First-principles data

r2SCAN meta-GGA run on tetragonal HfTiAs (I4/mmm) finished: formation energy = -0.99 eV per atom
r2SCAN+U run on monoclinic YMn2O4 (P2/m) finished: volume = 12.8 Å³ per atom
DFT (PBE) run on ZnIn2S4 (Cm) finished: volume = 23.6 Å³ per atom; vs observed: ZnIn2S4 (R3m): volume = 22.90 Å³/atom (diffraction)
HSE06 hybrid DFT run on monoclinic Lu2B4O8(C2O4) (C2) finished: theoretical least direct gap = 5.41 eV
a study of an altermagnet's splitting in HSE06 (with r2SCAN+U's k-mesh correction) run on CoF3 (C2/c) finished: mean altermagnetic splitting in HSE06 = 0.056 eV
DFT (PBE) run on Sc4CuTe2 (I4/mcm) finished: volume = 23.4 Å³ per atom
r2SCAN+rVV10 run on rhombohedral NiMn2VO6 (R3) (remark: the magnetic order is undecided) finished: largest atomic moment = 3.78 μB, magnetisation = 0.60 T, lead of parallel spins over the best other order = -36.9 meV per magnetic atom
a learned potential (on structures that it relaxed and DFT didn't) run on orthorhombic Na4SrSI4 (Pmmn), ion: Na, by: vacancy, directions: 1 finished: migration barrier for Na by vacancies along the easiest path, by a learned potential = 0.49 eV
DD-RSH-CAM run on LiMgAlH6 (P321) finished: theoretical band gap = 5.76 eV
r2SCAN+rVV10 run on orthorhombic sulfur dioxide (Aea2) finished: density = 2.09 g/cm³, energy above competing phases = -32 meV/atom, cohesive energy = 3.99 eV/atom; vs observed: SO2 (phase not stated): density = 1.928 g/cm³ (82 K)
r2SCANh run on orthorhombic strontium stannate (Pnma) finished: volume = 13.1 Å³ per atom; vs observed: volume = 13.07 Å³/atom (diffraction)
DFT (PBE) run on hexagonal Nb2AsN (P63/mmc) finished: formation energy = -0.75 eV per atom
r2SCAN meta-GGA run on monoclinic NpTi2O6 (C2/m) finished: formation energy = -3.44 eV per atom
r2SCAN meta-GGA run on NaCuTiF7 (Imma), element: Na finished: theoretical band gap with all the Na removed = 1.74 eV
optB86b-vdW run on orthorhombic Li(NH3)I (Cmc21) finished: volume = 16.0 Å³ per atom
r2SCAN+rVV10 run on tetragonal CsBe4As3 (P4/mmm) finished: magnetic moment = 0.00 μB per atom